Calculated properties

According to SevenNet-0 (machine-learned potential), zirconium(IV) silicate (P-3m1, no. 164) has a volume of 23 Å³/atom. Experimentally, ZrSiO4 (I41/amd) has a volume of 10.94 Å³/atom (diffraction).
At the DFT-LDA level, B20 nickel monosilicide (P2_13, no. 198) shows a formation energy of -0.5 eV/atom. Measurements on NiSi (Pnma) find a formation enthalpy of -21.41 kcal/mol, or -0.4642 eV/atom (298 K).